First-principles data

crystal  symmetry  theory  remark  result  expt.
Lu3TiO6  R-3  r2SCAN+U  the magnetic order is undecided  highest magnetic moment on any atom 0.72 Bohr magnetons; magnetization 0.09 T; energy of the lowest non-ferromagnetic order relative to the ferromagnetic state 0.0 meV per magnetic atom  -
KBa11Mn23BP24  Cm, #8  r2SCANh  the magnetic order is undecided  highest magnetic moment on any atom 4.01 Bohr magnetons; magnetization 0.04 T  -
Ti6InGa  Pm-3  DFT (r2SCAN)  -  highest magnetic moment on any atom 0.62 Bohr magnetons; magnetization 0.00 T; magnitude of the spin polarization at the Fermi level 0.00 %; energy of the lowest non-ferromagnetic order relative to the ferromagnetic state -12 meV per magnetic atom  -
intermetallic Fe2CoIr  Fm-3m, #225  DFT (r2SCAN)  -  highest magnetic moment on any atom 3.27 Bohr magnetons; magnetization 2.13 T; magnitude of the spin polarization at the Fermi level 59 %; energy of the lowest non-ferromagnetic order relative to the ferromagnetic state 182 meV per magnetic atom  -
intermetallic MnPdHg  I4mm, #107  DFT (r2SCAN)  -  highest magnetic moment on any atom 4.11 Bohr magnetons; magnetization 0.98 T; magnitude of the spin polarization at the Fermi level 2 %; energy of the lowest non-ferromagnetic order relative to the ferromagnetic state 16 meV per magnetic atom  -
lithium magnesium molybdenum oxide (LiMg7Mo16O32)  P1, #1  r2SCAN+U  -  highest magnetic moment on any atom 1.74 Bohr magnetons; magnetization 0.02 T; energy of the lowest non-ferromagnetic order relative to the ferromagnetic state -201 meV per magnetic atom  -
Tl16La7UCl40  Cm  r2SCAN+rVV10  the magnetic order is undecided  highest magnetic moment on any atom 2.69 Bohr magnetons; magnetization 0.02 T; energy of the lowest non-ferromagnetic order relative to the ferromagnetic state 0.0 meV per magnetic atom  -
GdSiO3  P2_1/c, #14  DFT (r2SCAN)  -  highest magnetic moment on any atom 6.85 Bohr magnetons; magnetization 0.00 T; energy of the lowest non-ferromagnetic order relative to the ferromagnetic state -1 meV per magnetic atom  -
intermetallic La8Ru2Bi7  R-3m, #166  DFT (r2SCAN)  -  highest magnetic moment on any atom 0.63 Bohr magnetons; magnetization 0.00 T; magnitude of the spin polarization at the Fermi level 0.00 %; energy of the lowest non-ferromagnetic order relative to the ferromagnetic state -5 meV per magnetic atom  -
LiSr6La2V3O16  Cm, #8  r2SCAN+U  -  highest magnetic moment on any atom 0.75 Bohr magnetons; magnetization 0.00 T; energy of the lowest non-ferromagnetic order relative to the ferromagnetic state -8 meV per magnetic atom  -
CsCe12O24  P2/m  r2SCAN+U  the magnetic order is undecided  highest magnetic moment on any atom 0.46 Bohr magnetons; magnetization 0.02 T; magnitude of the spin polarization at the Fermi level 100 %; energy of the lowest non-ferromagnetic order relative to the ferromagnetic state 0.0 meV per magnetic atom  -
neodymium nickel oxide (Nd2NiO4)  I4/mmm, #139  r2SCAN+U  4f moments left out  highest magnetic moment on any atom 1.59 Bohr magnetons; magnetization 0.00 T; energy of the lowest non-ferromagnetic order relative to the ferromagnetic state -153 meV per magnetic atom  Nd2NiO4 (P42/ncm): ordered moment 3.2 μB (for Nd, at 1.5 K, by neutron diffraction, on a polycrystal)
Li17MnHfTa17O36  Cm  DFT (r2SCAN)  the magnetic order is undecided  highest magnetic moment on any atom 4.09 Bohr magnetons; magnetization 0.08 T; energy of the lowest non-ferromagnetic order relative to the ferromagnetic state 0.0 meV per magnetic atom  -
cobalt oxide (Co8O9)  P3m1, #156  r2SCAN+U  -  highest magnetic moment on any atom 2.47 Bohr magnetons; magnetization 0.00 T; energy of the lowest non-ferromagnetic order relative to the ferromagnetic state -52.3 meV per magnetic atom  -
Ba35GdSnGe15O4  Pm, #6  DFT (r2SCAN)  the magnetic order is undecided  highest magnetic moment on any atom 7.25 Bohr magnetons; magnetization 0.05 T; magnitude of the spin polarization at the Fermi level 62 %; energy of the lowest non-ferromagnetic order relative to the ferromagnetic state 0.0 meV per magnetic atom  -
lithium zinc titanium oxide (LiZnTi4O8)  F-43m, #216  DFT (r2SCAN)  the magnetic order is undecided  highest magnetic moment on any atom 0.39 Bohr magnetons; magnetization 0.19 T; magnitude of the spin polarization at the Fermi level 59 %; energy of the lowest non-ferromagnetic order relative to the ferromagnetic state 3 meV per magnetic atom  -
VWO5  P4/n  r2SCAN+U+rVV10  -  highest magnetic moment on any atom 0.69 Bohr magnetons; magnetization 0.00 T; energy of the lowest non-ferromagnetic order relative to the ferromagnetic state -5 meV per magnetic atom  -
intermetallic ScCo2  P6_3/mmc, #194  DFT (r2SCAN)  -  highest magnetic moment on any atom 1.69 Bohr magnetons; magnetization 0.69 T; magnitude of the spin polarization at the Fermi level 47 %; energy of the lowest non-ferromagnetic order relative to the ferromagnetic state 66 meV per magnetic atom  -
lithium nickel gallium oxide (LiNi8Ga3O16)  Pm, #6  DFT (r2SCAN)  -  highest magnetic moment on any atom 1.68 Bohr magnetons; magnetization 0.26 T; magnitude of the spin polarization at the Fermi level 100 %; energy of the lowest non-ferromagnetic order relative to the ferromagnetic state -96 meV per magnetic atom  -
chromium titanium nitride (CrTiN2)  I4_1/amd, #141  revTPSS  -  highest magnetic moment on any atom 2.02 Bohr magnetons; magnetization 0.68 T; magnitude of the spin polarization at the Fermi level 40 %; energy of the lowest non-ferromagnetic order relative to the ferromagnetic state 34 meV per magnetic atom  -
manganese aluminum oxide (Mn2AlO6)  Pbcn, #60  DFT (r2SCAN)  -  highest magnetic moment on any atom 2.41 Bohr magnetons; magnetization 0.72 T; magnitude of the spin polarization at the Fermi level 100 %; energy of the lowest non-ferromagnetic order relative to the ferromagnetic state 11 meV per magnetic atom  -
intermetallic VAl4  P2_1/m, #11  DFT (r2SCAN)  the magnetic order is undecided  highest magnetic moment on any atom 0.54 Bohr magnetons; magnetization 0.00 T; magnitude of the spin polarization at the Fermi level 0.00 %; energy of the lowest non-ferromagnetic order relative to the ferromagnetic state -3 meV per magnetic atom  -
barium silver hafnium oxide (Ba16AgHf3O24)  P-1, #2  r2SCAN0  the magnetic order is undecided  highest magnetic moment on any atom 0.35 Bohr magnetons; magnetization 0.01 T  -
intermetallic NbMnCo2  Imm2, #44  DFT (r2SCAN)  -  highest magnetic moment on any atom 3.31 Bohr magnetons; magnetization 1.27 T; magnitude of the spin polarization at the Fermi level 8 %; energy of the lowest non-ferromagnetic order relative to the ferromagnetic state 67 meV per magnetic atom  -
La5Si3O13  P6_3/m, #176  DFT (r2SCAN)  -  highest magnetic moment on any atom 0.17 Bohr magnetons; magnetization 0.00 T; energy of the lowest non-ferromagnetic order relative to the ferromagnetic state -2 meV per magnetic atom  -
potassium zirconium nitride (K11Zr26N39)  P-1, #2  DFT (r2SCAN)  the magnetic order is undecided  highest magnetic moment on any atom 0.06 Bohr magnetons; magnetization 0.02 T; magnitude of the spin polarization at the Fermi level 31 %; energy of the lowest non-ferromagnetic order relative to the ferromagnetic state 0.0 meV per magnetic atom  -
W7SbO24  P-1, #2  r2SCAN+U  -  highest magnetic moment on any atom 0.65 Bohr magnetons; magnetization 0.00 T; magnitude of the spin polarization at the Fermi level 0.00 %  -
Ag7ZnGa7RhTe4S12  P1, #1  DFT (r2SCAN)  the magnetic order is undecided  highest magnetic moment on any atom 0.60 Bohr magnetons; magnetization 0.00 T; energy of the lowest non-ferromagnetic order relative to the ferromagnetic state -1 meV per magnetic atom  -
tetragonal TiRh  -  DFT (r2SCAN)  the magnetic order is undecided  highest magnetic moment on any atom 0.28 Bohr magnetons; magnetization 0.00 T; magnitude of the spin polarization at the Fermi level 0.00 %; energy of the lowest non-ferromagnetic order relative to the ferromagnetic state -2 meV per magnetic atom  -
Ag21Cd3Si7BO32  R3  DFT (r2SCAN)  the magnetic order is undecided  highest magnetic moment on any atom 0.25 Bohr magnetons; magnetization 0.07 T; magnitude of the spin polarization at the Fermi level 38 %; energy of the lowest non-ferromagnetic order relative to the ferromagnetic state 2 meV per magnetic atom  -
copper titanium telluride (CuTi4Te8)  P3m1, #156  DFT (r2SCAN)  the magnetic order is undecided  highest magnetic moment on any atom 0.31 Bohr magnetons; magnetization 0.00 T; magnitude of the spin polarization at the Fermi level 0.00 %; energy of the lowest non-ferromagnetic order relative to the ferromagnetic state -1 meV per magnetic atom  -
intermetallic Cr8Ni3Al  C2/m, #12  DFT (r2SCAN)  -  highest magnetic moment on any atom 2.51 Bohr magnetons; magnetization 0.02 T; magnitude of the spin polarization at the Fermi level 15 %  -